Computed values

Task: estimate the HSE06 result for a neutral Hf-on-Ti antisite in HfTiO4 [P-421m] (24-atom cell).
Answer: calculated widest gap near the Fermi level 4.115 eV and calculated gap between filled and empty levels 4.115 eV
In the lab, HfTiO4 (orthorhombic, Pbcn) shows an optical gap of 3.42 eV (film, as deposited, indirect allowed transition, XPS Hf:Ti 0.48:0.52, optical absorption).

Q: What does rSCAN give for open-framework silicon (Si24)?
A: The calculated widest gap near the Fermi level is 0.698 eV and the calculated gap between filled and empty levels is 0.698 eV.
Measurements on it find a band gap of 1.3 eV (Si24, orthorhombic, direct, approximate value).

Task: estimate the PBEsol result for the point defect Te_Se^0 (site 2 of 3) in Mo4SSe3Te4 [P3m1, #156] (calculated in a cell of 48 atoms).
Answer: calculated widest gap near the Fermi level 0.239 eV and calculated gap between filled and empty levels 0.239 eV

Q: What does r2SCAN give for Zn substituting for Al in AlNbO4 [Pbcn] (1 in 8)?
A: The calculated widest gap near the Fermi level is 3.159 eV and the calculated gap between filled and empty levels is 0.000 eV.

Q: What does r2SCAN+rVV10 give for the point defect Va_H^0 in lithium hydride [R-3m, #166] (-2.4% biaxial strain in the (111) plane, 54-atom supercell)?
A: The calculated widest gap near the Fermi level is 1.933 eV and the calculated gap between filled and empty levels is 1.191 eV.

Q: What does HSE06@PBE give for GaAl2N3 [P3m1]?
A: The calculated widest gap near the Fermi level is 4.290 eV and the calculated gap between filled and empty levels is 4.290 eV.
Measurements on GaAl2N3 (alloy, P63mc) find a band gap of 4.87 eV (film, optical transmittance and reflectance).

Task: estimate the r2SCAN result for Te substituting for Se in Sn2S3Se [Imm2] (1 in 4).
Answer: calculated widest gap near the Fermi level 0.478 eV and calculated gap between filled and empty levels 0.478 eV

Task: estimate the PBEsol result for the point defect Va_Si^0 (site 1 of 3) in Ge3N8Si3 [Pm, #6] (calculated in a cell of 28 atoms).
Answer: calculated widest gap near the Fermi level 2.220 eV and calculated gap between filled and empty levels 0.000 eV